First-principles data

With HSE, we obtain for Ca2Lu2O5 (space group R-3m, rhombohedral) a calculated least direct gap of 5.31 eV, a density of 6.83 g/cm³ and an energy above competing phases of 128 meV/atom. With HSE, we obtain for Cs5HI4 (space group P4/m) a calculated least direct gap of 4.23 eV. With HSE, we obtain for CSi (space group P42/mnm, tetragonal) a calculated least direct gap of 3.83 eV, a density of 3.11 g/cm³ and an energy above competing phases of 88 meV/atom. Experiment gives CSi (3C, F-43m) a smallest direct gap of 6.0 eV (298 K). Experiment gives CSi (4H, P63mc) a density of 3.2 g/cm³. Calculations on B9Mo2P13 (space group R3m, rhombohedral) with HSE yield a calculated least direct gap of 1.13 eV and a calculated band gap with spin-orbit coupling of 0.56 eV. Calculations on Bi2RhIrSe2 (space group P21) with HSE yield a calculated least direct gap of 1.26 eV. With HSE, we obtain for CuHf2N3 (space group R-3m, rhombohedral) a calculated least direct gap of 2.69 eV, a calculated band gap with spin-orbit coupling of 2.41 eV, a density of 9.90 g/cm³ and an energy above competing phases of 20 meV/atom. Calculations on As2GeTe4 (space group P63mc, hexagonal) with HSE yield a calculated least direct gap of 0.58 eV. Calculations on O3STi2 (space group P4/nmm, tetragonal) with HSE yield a calculated least direct gap of 1.74 eV. Calculations on AsLa3S3 (space group P213, cubic) with HSE yield a calculated least direct gap of 1.72 eV. Calculations on LiAl7O2N6 (space group Pmc21) with HSE yield a calculated least direct gap of 5.46 eV. With r2SCANh, we obtain for Ba3MoO6 (space group P4/m, tetragonal) (no spin) a calculated least direct gap of 3.31 eV and a density of 6.05 g/cm³. With r²SCAN, we obtain for AlNbO3 (space group P-6m2, hexagonal) a calculated least direct gap of 2.00 eV. With HSE, we obtain for Ca2GeO4 (space group Pbam, orthorhombic) a calculated least direct gap of 4.75 eV, a density of 4.37 g/cm³ and an energy above competing phases of 159 meV/atom. Measurements on Ca2GeO4 (α) find a density of 3.62 g/cm³. With r2SCAN0, we obtain for F3NY2 (space group I-42d, tetragonal) a calculated least direct gap of 5.92 eV, a calculated band gap with spin-orbit coupling of 5.62 eV, a density of 5.10 g/cm³ and an energy above competing phases of 63 meV/atom. Calculations on Br3F5Pt2 (space group P-1, triclinic) with HSE yield a calculated least direct gap of 2.35 eV and a calculated band gap with spin-orbit coupling of 2.31 eV. With r²SCAN, we obtain for Bi2O6Pb (space group P-31m, trigonal) a calculated least direct gap of 1.31 eV. With HSE, we obtain for BiO7Tb3 (space group Cmcm, orthorhombic) (remark: 4f levels left out) a calculated least direct gap of 3.23 eV and a calculated band gap with spin-orbit coupling of 2.97 eV. With HSE06+D3, we obtain for 3R-MoS2 (space group R3m, rhombohedral) a calculated least direct gap of 2.35 eV, a calculated band gap with spin-orbit coupling of 1.21 eV, a density of 5.34 g/cm³ and an energy above competing phases of -259 meV/atom. As measured, MoS2 (R3m) has a density of 5.0098 g/cm³ (3R, single crystal). Calculations on Al2MgO4 (space group Imma, orthorhombic) with HSE yield a calculated least direct gap of 6.71 eV, a density of 3.61 g/cm³ and an energy above competing phases of 41 meV/atom. Experiment gives Al2MgO4 (spinel, Fd-3m) a density of 3.55 g/cm³ (specific gravity of mineral). With r²SCAN, we obtain for Ba2InNb3O10 (space group Amm2, orthorhombic) a calculated least direct gap of 1.84 eV. With r2SCAN+rVV10, we obtain for K3ScTe3 (space group C2/m, monoclinic) a calculated least direct gap of 2.01 eV. With PBE0, we obtain for Li2O4W (space group Fd-3m, cubic) a calculated least direct gap of 7.28 eV, a calculated band gap with spin-orbit coupling of 7.24 eV and a density of 5.73 g/cm³. In the lab, Li2O4W (R-3) shows an optical gap of 4.1 eV (direct-transition Tauc fit, Kubelka-Munk Tauc plot). Calculations on Cd2SnS4 (space group I-4) with HSE06+D3 yield a calculated least direct gap of 2.46 eV, a calculated band gap with spin-orbit coupling of 2.43 eV, a density of 4.60 g/cm³ and an energy above competing phases of 42 meV/atom. With HSE, we obtain for β-NaFeO2-type GeN2Zn a calculated least direct gap of 3.28 eV, a calculated band gap with spin-orbit coupling of 3.28 eV, a density of 6.06 g/cm³ and an energy above competing phases of -201 meV/atom. Experiment gives it a band gap of 3.4 eV (beta-NaFeO2-type orthorhombic, powder, UV-vis diffuse reflectance) and a band gap of 3.2 eV (powder, diffuse reflectance at room temperature).